[rMS-RPBEl] TiGe (space group P213) (remark: doubtful: it includes the strain energy of another functional's geometry): energy of formation = -0.5 eV/atom
[DFT (r2SCAN)] Ta3Nb4Co6 (space group R-3m), +1.5% isotropic strain within the (0001) plane: strain normal to the (0001) plane = -1.174 %
[DFT (PBEsol)] FePt3Cd2 (space group P4/mmm): volume = 16 Å³/atom
[DFT (r2SCAN)] Sn4HgSe5 (space group I4/m): energy of formation = -0.3 eV/atom
[GFN1-xTB (tight binding)] ordered ZrPtSe3.5Te0.5 (space group P3m1) (remark: doubtful: the gap is so narrow that the bands may be crossed or inverted): calculated smallest direct gap = 0.099 eV
[HISS] Ti2AlO (space group P63/mmc): volume = 13 Å³/atom
[hybrid DFT (HSE06)] BiInSe2 (space group R-3m): energy of formation = -0.4 eV/atom
[SevenNet-0 (machine-learned potential)] ordered SnS0.25Se0.25Te0.5 (space group C2/m): volume = 29 Å³/atom
[PET-OMAD-S (machine-learned potential)] indium monotelluride (space group Pm-3m), P = 3 GPa: volume = 26 Å³/atom; vs lab value: InTe (Fm-3m) at ambient pressure: volume = 29.22 Å³/atom (diffraction)
[rMS-RPBEl] Ag2LiSbSe4 (space group I-42m): volume = 28 Å³/atom
[DFT (r2SCAN)] SrNa2SiTe4 (space group I222): density = 4.093 g/cm³, mean distance to the nearest neighbour = 2.765 Å, lattice constant a = 8.134 Å, lattice constant b = 8.137 Å, lattice constant c = 8.240 Å, mean distance from the Na site to its 5 nearest neighbours = 3.264 Å
[DFT (r2SCAN)] Ca5B3O9F (space group Cm): volume = 13 Å³/atom; vs lab value: volume = 12.59 Å³/atom (diffraction)